Calculations on ordered Zn₀.₇₅Cd₀.₂₅Sn₂ in Pm3̄m with HSE06 hybrid DFT (remark: doubtful: differences from other cells or methods may come from unequal k-meshes, smearings or other settings; without LO-TO splitting) yield a highest zone-center phonon of 144 cm⁻¹. Calculations on CuAlO₂ in Pna2₁ with DFT (PBEsol) (remark: without LO-TO splitting) yield a highest zone-center phonon of 798 cm⁻¹. In experiments on CuAlO2 (delafossite, R-3m), the highest zone-centre phonon is 767 cm⁻¹ (powder, Raman spectroscopy). Calculations on AlTaO₄ in F4̄3m (using the AlVO₄ cell parameters) with PBE0-1/3 (remark: without LO-TO splitting) yield a highest zone-center phonon of 1302 cm⁻¹. With r2SCAN meta-GGA, we obtain for Cr₅S₄ in I4/m (remark: not the ground state; doubtful; without LO-TO splitting) a highest zone-center phonon of 326 cm⁻¹. With DFT (PBEsol), we obtain for Ir₂Si in Fm3̄m (remark: without LO-TO splitting) a highest zone-center phonon of 390 cm⁻¹. With PET-OMAD-S (machine-learned potential), we obtain for BaCu4As2 in Cmmm (+1.2% biaxial strain in the (100) plane) (remark: without LO-TO splitting) a highest zone-center phonon of 257 cm⁻¹. With r2SCAN meta-GGA, we obtain for InNbO₄ in I4̄m2 (remark: without LO-TO splitting) a highest zone-center phonon of 663 cm⁻¹. In the lab, InNbO4 (P2/c) shows a highest zone-centre phonon of 817 cm⁻¹ (powder, Raman spectroscopy). With MACE-MPA-0 (machine-learned potential), we obtain for YAl2 in P6/mmm (+1% biaxial strain in the (0001) plane) (remark: without LO-TO splitting) a highest zone-center phonon of 324 cm⁻¹. With SevenNet-0 (machine-learned potential), we obtain for WRu₂Ni in I4/mmm (remark: without LO-TO splitting) a highest zone-center phonon of 178 cm⁻¹. Calculations on RuSn₂ in I4/mcm (-1.6% (100) biaxial strain) with PET-OMat-S (machine-learned potential) (remark: without LO-TO splitting) yield a highest zone-center phonon of 225 cm⁻¹. With DFT (PBEsol), we obtain for B₂NP in P4̄m2 (remark: without LO-TO splitting) a highest zone-center phonon of 909 cm⁻¹. Calculations on W2Se3Te in P3m1 (+1.5% biaxial strain in the (0001) plane) with rVV10 (remark: without LO-TO splitting) yield a highest zone-center phonon of 278 cm⁻¹. Calculations on ordered In₀.₆Ga₀.₂Al₀.₂N in R3m (+3% (101̄0) biaxial strain) with GFN1-xTB (tight binding) (remark: without LO-TO splitting) yield a highest zone-center phonon of 488 cm⁻¹. Calculations on Cu₂CdTiS₂Se₂ in Fmm2 (using the Cu₂ZnTiS₂Se₂ cell parameters) with DFT (PBEsol) (remark: without LO-TO splitting) yield a highest zone-center phonon of 432 cm⁻¹. Calculations on HfPdIn₂ in P4/mmm with DFT (PBEsol) (remark: without LO-TO splitting) yield a highest zone-center phonon of 167 cm⁻¹. With DFT (PBEsol), we obtain for SrCdNBr in R3̄m (remark: without LO-TO splitting) a highest zone-center phonon of 418 cm⁻¹.